DFT results

Q: What does r2SCAN+U give for triclinic Ti2FeO5 (P1)?
A: The density is 4.46 g/cm³ and the energy above competing phases is 35 meV/atom.

Q: What does r2SCAN give for cubic GaTlNa2 (F-43m)?
A: The volume is 23 Å³/atom.

Q: What does LAK give for orthorhombic K2SiP2 (Ibam)?
A: The volume is 27 Å³/atom.

Task: estimate the PBEsol+DMFT at 600 K, paramagnetic result for FeI2 (P-3m1).
Answer: largest instantaneous local moment along one axis by DMFT 3.88 μB, paramagnet's largest lasting local moment along one axis by DMFT 3.9 μB and gap of the paramagnet by DMFT 2.5 eV

Task: estimate the r2SCAN result for rhombohedral SnGa3Pt2Li2 (R3m).
Answer: top edge of the filled d states -2.46 eV

Q: What does r2SCAN give for monoclinic RhY4Si3 (C2/m)?
A: The volume is 22 Å³/atom.

Q: What does r2SCAN give for monoclinic OsScO4 (P2/c)?
A: The volume is 11 Å³/atom.

Task: estimate the PBE result for monoclinic HoS2 (P21/c) (remark: 4f levels left out).
Answer: theoretical band gap 0.4 eV

Q: What does r2SCAN+rVV10 give for Pb2MoO5 (C2/m)?
A: The net magnetic moment is 0.0 μB/atom.

Q: What does r2SCAN give for Ga4AsP3 (I-42m)?
A: The formation energy is -0.5 eV/atom.

Q: What does r2SCAN give for hexagonal Sr2BN5 (P-6m2)?
A: The net magnetic moment is 0.0 μB/atom.

Q: What does r2SCAN give for hexagonal GaPt3 (P63/mmc)?
A: The volume is 15 Å³/atom.
When GaPt3 (P4/mbm) is measured, the volume is 14.76 Å³/atom (diffraction).

Q: What does r2SCAN give for Mg3BN3 (P63/m)?
A: The energy above competing phases is 40 meV/atom.

Q: What does PBEsol+DMFT at 600 K with a fixed double counting give for Li3Mn4Ni4Ge4 (P-43m) (double counting: fixed, kelvin: 600)?
A: The magnetic ions' share of the states at the poorer edge of the gap by DMFT, taken as 0 if there is no gap or a wide band sets it is 0.0 %.

Q: What does r2SCAN give for hexagonal LiNaS (P-62m)?
A: The density is 2.00 g/cm³, the energy above competing phases is 42 meV/atom and the cohesive energy is 3.23 eV/atom.

Q: What does r2SCAN give for CsCdScS3 (R3m)?
A: The formation energy is -1.6 eV/atom.

Q: What does r2SCAN+rVV10 give for orthorhombic TlNa2KBr4 (Imma)?
A: The volume is 30 Å³/atom.

Q: What does PBE give for CaTiN2 (P21/c)?
A: The formation energy is -1.3 eV/atom.

Q: What does an optimally tuned hybrid with spin-orbit coupling give for Rb2Li2GeO4 (P-1)?
A: The theoretical band gap is 6.8 eV.

Q: What does r2SCAN give for monoclinic MnCuSrAsO6 (C2)?
A: The volume is 13 Å³/atom.

Task: estimate the r2SCAN result for orthorhombic Cu2Ca (Imma).
Answer: bulk modulus 65 GPa

Task: estimate the r2SCAN+rVV10 result for tetragonal MgLi2Cl4 (I-42m).
Answer: net magnetic moment 0.0 μB/atom

Q: What does r2SCAN give for orthorhombic FeLi4N2 (Immm)?
A: The density is 2.14 g/cm³, the energy above competing phases is 131 meV/atom, the cohesive energy is 3.30 eV/atom and the states at Fermi level is 0.33 per eV per atom.

Q: What does r2SCAN give for Cr2SbAsO6 (R3)?
A: The largest atomic moment is 2.33 μB, the magnetisation is 0.00 T and the lead of parallel spins over the best other order is -96 meV per magnetic atom.